Computed values

Compound & Symmetry & System & Method & Remark & Result & measured \\
\hline
Tl$_{2}$K$_{2}$Rb$_{3}$CsTe$_{4}$ & Pm & - & PBE0-1/3 & - & compression modulus 11 GPa & - \\
Mg7Se6Te & R3m & - & HSE06 hybrid DFT & - & formation enthalpy -1.35 eV per atom & - \\
MgBaSF$_{2}$ & P4mm & - & AM05 & - & average electron effective mass 0.45 m_0 & - \\
TiV3C2N2 & I4/mmm & - & r2SCAN+SOC & doubtful: it includes the strain energy of another functional's geometry & formation enthalpy -1.05 eV per atom & - \\
rubidium potassium gold arsenide RbKAuAs & P2$_{1}$/m & -0.75% equibiaxial strain in (010) & r2SCAN meta-GGA & - & length of lattice vector a 6.185 Å; b 6.423 Å; length of lattice vector c 6.516 Å; crystallographic density D$_{x}$ 5.308 g/cm^3; average distance from each atom to its closest neighbor 2.960 Å; minimum distance from Rb to its nearest neighbors 3.472 Å & - \\
MgRhCu2 & P4/mmm & - & DFT-LDA & - & cell volume per atom 12.7 Å³ per atom & - \\
ordered CdS$_{0.75}$Te$_{0.25}$ & R3m & - & r2SCAN meta-GGA & - & length of lattice vector a 4.272 Å; length of lattice vector c 41.97 Å; crystallographic density D$_{x}$ 5.058 g/cm^3; average distance from each atom to its closest neighbor 2.576 Å & - \\
Si$_{3}$GeSn$_{2}$ & I$\bar{4}$m2 & +2% equibiaxial strain in (001) & GFN1-xTB (tight binding) & - & cell volume per atom 26.1 Å³ per atom & - \\
PbSnSi$_{2}$O$_{8}$ & Cmmm & - & sX-LDA & - & calculated minimum direct band gap 2.608 eV & - \\
Au$_{2}$SrBa$_{3}$O$_{4}$Cl$_{2}$ & Cm & - & SevenNet-l3i5 (machine-learned potential) & without LO-TO splitting & highest optical phonon frequency at Γ 537 cm^-1 & - \\
chalcopyrite SnMgAs$_{2}$ & - & - & PET-OMAD-S (machine-learned potential) & - & compression modulus 49 GPa & - \\
carbon monoxide & P2$_{1}$3 & - & HISS & - & calculated VBM–CBM gap 8.89 eV & - \\
MoSi2-type Au2Al & I4/mmm & -0.8% uniaxial strain along [110] & r2SCAN meta-GGA & - & cell volume per atom 16.4 Å³ per atom & - \\
strontium niobium fluoride SrNbF$_{7}$ & P2$_{1}$/m & - & r2SCAN+D3(BJ)-ATM & doubtful & average electron effective mass 8.67 m_0 & - \\
YMgPd6 & P4/mmm & - & PET-MAD-S 1.6 (machine-learned potential) & - & softest optical mode frequency at q = 0 (negative if unstable) 90.52 cm^-1 & - \\
HfPtPd$_{2}$ intermetallic & P4/mmm & - & PET-OMAD-S (machine-learned potential) & - & VRH shear modulus G 97.90 GPa; Hill Young's modulus E$_{H}$ 251.9 GPa; elastic stiffness constant C$_{11}$ 299.5 GPa; elastic stiffness constant C$_{12}$ 156.8 GPa; elastic stiffness constant C$_{13}$ 141.5 GPa; elastic stiffness constant C$_{33}$ 292.6 GPa & - \\
Zr3Ru2NbN6 & P3m1 & - & GGA-PBEsol & - & elastic stiffness constant C$_{33}$ 372.0 GPa; elastic stiffness constant C$_{44}$ 193.2 GPa; Poisson's ratio (Voigt–Reuss–Hill average) 0.273; longitudinal wave speed c$_{L}$ in a polycrystal 7.750 km/s; speed of sound (shear waves, polycrystal) 4.329 km/s; Debye temperature (elastic) 651.7 K & - \\
wurtzite InAs & P63mc & -1.5% biaxial strain in the (0001) plane & GGA-PBEsol & without LO-TO splitting & highest optical phonon frequency at Γ 218 cm^-1 & InAs (P63mc): highest zone-centre phonon 217.2 cm⁻¹ (nanostructure, 78 K, Raman scattering) \\
titanium vanadium molybdenum carbide Ti$_{2}$VMoC$_{4}$ & R3m & - & GGA-PBEsol & - & cell volume per atom 9.6 Å³ per atom & - \\
hcp Al & P63/mmc & -0.8% uniaxial strain along [0001] & HSE06 hybrid DFT & - & calculated VBM–CBM gap 0.00 eV & unstrained Al (Fm-3m): band gap 0 eV (a metal, no gap) \\
WCo$_{8}$ intermetallic & I4/mmm & - & PET-OMat-S (machine-learned potential) & - & VRH shear modulus G 100.4 GPa; Hill Young's modulus E$_{H}$ 254.2 GPa; elastic stiffness constant C$_{11}$ 349.9 GPa; elastic stiffness constant C$_{12}$ 48.56 GPa; elastic stiffness constant C$_{13}$ 144.2 GPa; elastic stiffness constant C$_{33}$ 260.1 GPa & - \\
Cs2H2FBr3 & Fmm2 & - & GW (G0W0@r2SCAN) & - & calculated VBM–CBM gap 6.76 eV & - \\
PtRh$_{3}$ intermetallic & Pm$\bar{3}$m & - & DFT-LDA & - & softest optical mode frequency at q = 0 (negative if unstable) 170.8 cm^-1 & - \\
Ge$_{3}$SbGaTe$_{6}$ & R3m & - & rVV10 & - & density of states within about 0.4 eV of the Fermi energy 0.380 states/eV per atom & - \\
Nb6Al2InC3 & Cm & - & GGA-PBEsol & - & compression modulus 180 GPa & - \\
HfScTa4 & F-43m & - & r2SCAN+rVV10+SOC & - & cell volume per atom 20.0 Å³ per atom & - \\
molybdenum vanadium sulfide MoVS$_{4}$ & P2/m & - & vdW-DF-C09 & - & cell volume per atom 16.7 Å³ per atom & - \\
ZrNb$_{2}$Mo$_{3}$ intermetallic & P4/mmm & using the TiNb$_{2}$Mo$_{3}$ cell parameters & r2SCAN meta-GGA & - & 300 K lattice-scattering resistivity in the basal plane 8.121 uOhm cm; phonon contribution to the c-axis resistivity at 300 K 10.24 uOhm cm; electron-phonon mass enhancement parameter λ 0.468; 300 K electron mean free path 7.676 nm & - \\
CuIrS2 & P21/m & - & GGA-PBEsol & - & VRH shear modulus G 31.36 GPa; Hill Young's modulus E$_{H}$ 86.79 GPa; Poisson's ratio (Voigt–Reuss–Hill average) 0.384; longitudinal wave speed c$_{L}$ in a polycrystal 4.730 km/s; speed of sound (shear waves, polycrystal) 2.055 km/s; Debye temperature (elastic) 264.3 K & - \\
aluminum zirconium titanium oxide Al$_{4}$ZrTiO$_{10}$ & Amm2 & - & GGA-PBEsol & doubtful & average electron effective mass 3.80 m_0 & - \\
Hg$_{4}$Mg$_{2}$Se$_{3}$S$_{3}$ & P1 & - & optB86b-vdW & doubtful: it includes the strain energy of another functional's geometry & formation enthalpy -0.57 eV per atom & - \\
barium strontium gold oxide BaSr$_{2}$Au$_{3}$O$_{6}$ & C2/m & - & HSE03 & doubtful: the run may have ended in a false, metastable or unconverged electronic or spin state & density of states within about 0.4 eV of the Fermi energy 0.855 states/eV per atom; energy of mixing ΔE$_{mix}$ (reference states: BaAuO$_{2}$ and SrAuO$_{2}$, both in space group R$\bar{3}$m) -3.741 meV atom⁻¹ & - \\